Calculated properties

formula, space group, case, observed, method, remark, result
Bi5HfLa3, "P6_3/mcm, no. 193", -, "a = 9.751, c = 6.509 Å (293 K, X-ray powder diffraction)", r2SCAN, "doubtful: the k-mesh, or the interpolation on it, may be too coarse", lattice constant a 9.900 Å; lattice constant c 6.519 Å
BaPdAg2Ga4, R-3m, "Cu substituting for Pd, 1 in 4", -, optB88-vdW, -, density of states within about 0.4 eV of the Fermi level 0.403 states/eV per atom
ZrTaO4, P21/c, -, -, HSE06, doubtful: it includes the strain energy of another functional's geometry, formation energy -3.02 eV per atom
Sr3Mg4Y, P4/mmm, "neutral Y vacancy, 32-atom cell", -, r2SCAN, -, density of states within about 0.4 eV of the Fermi level 0.878 states/eV per atom